DFT results

crystal; space group; system; method; remark; bulk modulus B [GPa]; experiment
CaYIr2; P4/mmm, no. 123; -; HSE06; -; 108; -
NaInTe2; I-42d, no. 122; -; optB88-vdW; -; 20; -
indium orthophosphate; C2221, no. 20; -; SevenNet-0+D3(BJ) (machine-learned potential); -; 15; InPO4 (Cmcm): bulk modulus 97 GPa (powder, synchrotron XRD in a diamond anvil cell)
TiV2Cu; F-43m; -; PBEsol; -; 170; -
K2Na2SeTe; P4mm, no. 99; -; PBEsol; -; 20; -
Sr2AuP; R-3m, no. 166; -; PBEsol; -; 35; -
ordered Mg0.5Hg0.5O; R-3m, no. 166; -; PBEsol; -; 105; -
Li2In2S3Se; C2, no. 5; -; PBEsol; -; 38; -
Ba2C2Te; C2/m, no. 12; -; MACE-MPA-0 (machine-learned potential); doubtful: it relaxed to a cell whose proportions differ from the given one's by over 8%; 37; -
Y4PAsBiSb; P2/m, no. 10; -; HSE06; -; 72; -
CsTlK2I4; P2/m, no. 10; -; SevenNet-l3i5 (machine-learned potential); -; 10; -
SrRhNi; Imma, no. 74; -; PET-OMat-S (machine-learned potential); -; 89; -
Pd3CuNi2In6; R-3, no. 148; -; PBEsol; -; 103; -
Ta2Pd5RuSi4; I4/mmm, no. 139; -; PET-MAD-S 1.6 (machine-learned potential); -; 194; -
Ti4AuZnC2; P-6m2, no. 187; -; PBEsol; -; 152; -
CsRbK2Au2Sb2; Pm; -; MACE-MPA-0 (machine-learned potential); -; 18; -
monoclinic disilver carbonate; -; P = 8 GPa; r2SCAN; -; 121; -
AuAgCl6; R-3, no. 148; -; PET-MAD-S 1.6 (machine-learned potential); -; 21; -
TlIrTe2; P-3m1, no. 164; -; HSE06; -; 55; -
CsK2LiCl4; Cmmm, no. 65; -; rev-vdW-DF2; -; 19; -
Ni8SnGe; C2/m; -; PBEsol; -; 175; -
MgAg2GeS4; I-4, no. 82; -; PBEsol; -; 65; -
CdZn3S2Se2; P3m1, no. 156; -; Stillinger-Weber (force field); -; 73; -
HfPS; P4/nmm, no. 129; -; optB86b-vdW; -; 131; -
half-Heusler TiCoAs; F-43m; -; PBEsol; -; 180; -
BaPt3Cu2; P6/mmm, no. 191; -; PET-OMat-S (machine-learned potential); -; 118; -
Li2HgSnSSe3; Cm, no. 8; -; r2SCAN; -; 36; -
Ta5W3; Cmmm, no. 65; -; PBEsol; -; 247; -
Fe6AlGaGe4; Immm, no. 71; -; PBEsol; -; 163; -
ZrMnZn4; F-43m, no. 216; -; PBEsol; -; 124; -
dipotassium selenate; I4/mmm, no. 139; -; PBEsol; -; 55; -
LaRu2B2; I4/mmm, no. 139; -; PET-OMAD-S (machine-learned potential); doubtful: the cell is unstable against strain in DFT; 95; -